{"compound": "Ce3O8Pd2", "space_group": "I4/mmm", "method": "HSE06 hybrid DFT", "theoretical direct gap Eg^dir [eV]": 2.00}
{"compound": "Y5AgZnBi", "space_group": "Fmmm", "method": "r2SCAN meta-GGA", "density [g/cm^3]": 6.32, "E_compound − E_competing phases [meV per atom]": 0, "crystal binding energy relative to isolated atoms [eV per atom]": 3.88, "DOS at the Fermi level [per eV per atom]": 0.51}
{"compound": "BiCuO2", "space_group": "C2/c", "method": "r2SCAN meta-GGA", "bulk modulus K [GPa]": 34}
{"compound": "CsGa4Si8Sn2Zr14", "space_group": "Immm", "method": "r2SCAN meta-GGA", "density [g/cm^3]": 6.10, "crystal binding energy relative to isolated atoms [eV per atom]": 5.49, "DOS at the Fermi level [per eV per atom]": 0.496}
{"compound": "Ba2Ge3Ru3", "space_group": "P63/mcm", "method": "r2SCAN+rVV10", "magnetic moment [μ_B/atom]": 0.00}
{"compound": "LaO4Ta", "space_group": "C2/c", "method": "HSE06 hybrid DFT", "theoretical direct gap Eg^dir [eV]": 5.87, "theoretical band gap with SOC [eV]": 5.69}
{"compound": "Bi2Pd3Pt3Si", "space_group": "P-62m", "method": "DFT-LDA", "bulk modulus K [GPa]": 146}
{"compound": "CaAgSF", "space_group": "Pcca", "method": "HSE06 hybrid DFT", "theoretical direct gap Eg^dir [eV]": 3.27}
{"compound": "Ni4Pd5Ti2Zn(113) surface", "space_group": "P4/mmm", "method": "r2SCAN meta-GGA", "electron work function [eV]": 4.83}
{"compound": "GaLuO3", "space_group": "R3c", "method": "r2SCAN meta-GGA", "mean atomic volume [Å³/atom]": 11.2}
{"compound": "Ba4Ir9Rh14Tb8(001) surface", "space_group": "P2/m", "system": "terminated at a different atomic plane", "method": "r2SCAN meta-GGA", "E_surf [J m⁻²]": 0.51}
{"compound": "Al3Be2Li3S10Zn2", "space_group": "I-42d", "method": "G0W0 with spin-orbit coupling", "theoretical band gap Eg [eV]": 5.14}
{"compound": "Au5Bi2Sb4", "space_group": "P-3m1", "method": "DFT-LDA", "elastic shear modulus [GPa]": 20, "Young's modulus of elasticity [GPa]": 55}
{"compound": "GaO4ScZn", "space_group": "P2/m", "system": "H_i", "method": "derived from HSE06, and from the study of a defect (r2SCAN, against HSE06's band edges)", "formation energy of H⁺ with the Fermi level at the H donor level [eV]": 2.31}
{"compound": "AgMg2GaSe4", "space_group": "Pmn21", "method": "G₀W₀@r2SCAN", "theoretical smallest vertical QP gap minus fundamental QP gap (G₀W₀ without e–h interaction) [eV]": 0.00}
{"compound": "La2Ru2Tm3(100) surface", "space_group": "P-1", "method": "DFT (PBEsol)", "E_surf [J m⁻²]": 1.00}
{"compound": "BiInO3", "space_group": "Pna21", "method": "HSEsol", "theoretical band gap Eg [eV]": 4.16}
{"compound": "Ir2MnSi", "space_group": "I4/mmm", "method": "r2SCAN meta-GGA", "relative volume expansion due to spin polarization [%]": 5.05, "ΣM [%]": 2.96}
{"compound": "Cu4SbSn3", "space_group": "P3m1", "method": "r2SCAN+rVV10", "E_compound − E_competing phases [meV per atom]": 44, "DOS at the Fermi level [per eV per atom]": 0.35}
{"compound": "Ca3WO6", "space_group": "P21/c", "method": "HSE06, of the electrons alone, at long wavelengths", "double refraction": 0.033, "refractive index": 1.948}
{"compound": "CuMoO4", "space_group": "P42/m", "method": "r2SCAN+U", "mean atomic volume [Å³/atom]": 22.6, "lab value": "CuMoO4 (P-1): volume = 11.13 Å³/atom (diffraction)"}
{"compound": "Ga3Ge4Ir4", "space_group": "R-3m", "method": "r2SCAN meta-GGA", "density [g/cm^3]": 11.55, "E_compound − E_competing phases [meV per atom]": 109, "crystal binding energy relative to isolated atoms [eV per atom]": 5.06, "DOS at the Fermi level [per eV per atom]": 0.45}
{"compound": "AgCu2Hf3", "space_group": "Fd-3m", "method": "r2SCAN meta-GGA", "mean atomic volume [Å³/atom]": 17.6}
{"compound": "Ag8LaTe6", "space_group": "R-3", "method": "r2SCAN+rVV10", "remark": "with most of the surface rearranged", "elongation of the Wulff shape": 1.15, "degree of flatness of the equilibrium particle shape": 1, "area fraction of the dominant facet family in the Wulff shape [%]": 38, "mean surface energy of the equilibrium morphology [J m⁻²]": 0.49, "formation energy of a 5-nanometer particle [eV per atom]": -0.247, "Wulff shape sphericity Ψ": 0.95}